| crystal | space group | method | result | lab value |
|---|---|---|---|---|
| RaPdO2 | Cmcm | r²SCAN | convex hull distance ΔE_hull 0.0 meV per atom; E_coh 4.53 eV per atom; crystal density 8.11 g/cm³; energy of formation including the spin-orbit interaction -1.718 eV per atom | - |
| PbTiP2O8 | C2/c, no. 15 | r²SCAN | zz component of the P electric-field-gradient tensor in its principal axis system -2.30 ×10²¹ V/m²; EFG asymmetry parameter η at the P site 0.29 | - |
| AlMn4Mo | F-43m, no. 216 | r²SCAN | V/N 13.3 Å³ per atom | - |
| Y(SO4)(OH) | P21/c | r²SCAN | C46 -7.2 GPa | - |
| RbOH·H2O | Cmc2_1, no. 36 | HSE06 | calculated E_g^dir 6.20 eV; calculated band gap in the presence of spin-orbit coupling 6.13 eV | - |
| B20 MnSi | - | r²SCAN | zz component of the Mn electric-field-gradient tensor in its principal axis system 0.08 ×10²¹ V/m²; EFG asymmetry parameter η at the Mn site 0.00; magnitude of C_Q(Mn) 0.608 MHz; highest Mn NQR frequency 0.182 MHz; zz component of the Si electric-field-gradient tensor in its principal axis system -3.31 ×10²¹ V/m²; EFG asymmetry parameter η at the Si site 0.00 | - |
| C6H5N3 | P2_1/m, no. 11 | r²SCAN+rVV10 | V/N 9.7 Å³ per atom | volume = 10.31 Å³/atom (120 K, diffraction) |
| monoclinic Cr3Se4 | - | r²SCAN | Cr 3d orbital occupancy per atom 4.8; centre of gravity of the occupied Cr 3d states with respect to the Fermi energy -2.73 eV; Se 4p orbital occupancy per atom 4.6; centre of gravity of the occupied Se 4p states with respect to the Fermi energy -3.86 eV | - |